Simulation summary

Formula, Space group, System, Functional, Remark, Result, measured
hexagonal InFeO3, P63/mmc, -, r²SCAN, not the ground state, largest spin moment on one atom 4.001 μB, -
CaCoOS, Cmc21, -, r2SCAN0, -, largest spin moment on one atom 2.507 μB, "CaCoOS (P63mc): ordered moment 2.72 μB (for Co, 8 K, neutron powder diffraction)"
MoLiCs₂F₆, No. 225, -, HSE06, -, largest spin moment on one atom 2.012 μB, -
TaRuVO₆, No. 102, -, HSE06, -, largest spin moment on one atom 0.896 μB, -
AlMnAgTe₃, No. 1, -, HSE06, -, largest spin moment on one atom 4.462 μB, -
V₂Se₂BrCl, No. 6, -, optB88-vdW, -, largest spin moment on one atom 1.944 μB, -
Ga₂Fe₂S₅, No. 164, +2.4% [112̄0] uniaxial strain, HSE06, not the ground state, largest spin moment on one atom 3.626 μB, -
In₂MoNaF₆, No. 225, -, GGA-PBEsol, -, largest spin moment on one atom 1.876 μB, -
CoSiSO₂, No. 26, under 4 GPa, LDA, -, largest spin moment on one atom 0.937 μB, -
V₂HfS₄Se₂, No. 164, -, HSE06+D3(BJ), -, largest spin moment on one atom 1.216 μB, -
orthorhombic CuGeO₃, -, -0.5% [010] uniaxial strain, HSE06+D3(BJ), not the ground state, "largest spin moment on one atom 0.776 μB; energy relative to the unstrained cell 0.311 meV/atom; uniaxial stress, positive in tension -1.690 GPa", -
Ag₄Ru, No. 166, fixed RuPt₄ cell, HSE06, doubtful, largest spin moment on one atom 1.393 μB, -
RuPbTeO₆, No. 149, -, r2SCAN+SOC, -, "largest spin moment on one atom 1.489 μB; largest orbital moment on one atom, in size 0.032 μB", -
FeFrF₆, No. 148, fixed FrOsF₆ cell, LDA, -, largest spin moment on one atom 2.243 μB, -
WV₆O₁₂, No. 148, -, GGA-PBEsol, doubtful: two programs disagree under PBEsol, largest spin moment on one atom 1.524 μB, -
ZrVBr6, P-31m, at 3 GPa, vdW-DF2, -, largest spin moment on one atom 2.376 μB, -
NiGa2S4, C2/m, -1.5% uniaxial strain along [010], optB88-vdW+U, -, largest spin moment on one atom 1.581 μB, -
SnVSSe₃, No. 8, fixed ZrSnSSe₃ cell, HSE06+D3(BJ), -, largest spin moment on one atom 1.284 μB, -
RbCrSe2, R3m, -, HISS, -, largest spin moment on one atom 3.254 μB, -
CuFeSr₂O₆, No. 148, -, HSE06, -, largest spin moment on one atom 2.817 μB, -
GeCu₂O₄, No. 70, (110) in-plane biaxial strain of +2%, r2SCAN+D3(BJ)-ATM, -, largest spin moment on one atom 0.682 μB, "unstrained GeCu2O4 (I41/amd): ordered moment 0.89 μB (for Cu, 2 K, neutron powder diffraction)"
CuAgF₆, No. 149, [112̄0]–[11̄00] shear strain: +3.6%, HSE06, -, largest spin moment on one atom 1.250 μB; energy relative to the unstrained cell 1.520 meV/atom; shear stress 1.181 GPa, -
BiOsBa₂O₆, No. 148, -0.75% [11̄00] uniaxial strain, HSE06, not the ground state, largest spin moment on one atom 1.695 μB, -
Mn3HgS2Se2, R3m, -, HSE06, not the ground state, largest spin moment on one atom 4.604 μB, -
SnVO₄, No. 65, -, mBEEF, -, largest spin moment on one atom 1.096 μB, -
α-O, No. 12, under 4.5 GPa, r2SCAN+D3(BJ), -, largest spin moment on one atom 0.832 μB, -
CuSiO₃, No. 51, -, GGA-PBEsol, not the ground state, largest spin moment on one atom 0.686 μB, -
Mn₄HgS₂Te₃, No. 160, fixed HgZn₄S₂Te₃ cell, HSE06, -, largest spin moment on one atom 4.557 μB, -
Li2CrOBr5, Cm, -, TM, -, largest spin moment on one atom 1.026 μB, -
VMgO₃, No. 63, "(100) plane strained biaxially by +1.6%, remaining dimensions unchanged", revTPSS, -, largest spin moment on one atom 0.980 μB, -
HfFeF₆, No. 166, -, MS-PBEl, -, largest spin moment on one atom 3.743 μB, -
SrMnSn, P4/nmm, on the lattice of BaMnSn, rev-vdW-DF2, -, largest spin moment on one atom 3.811 μB, -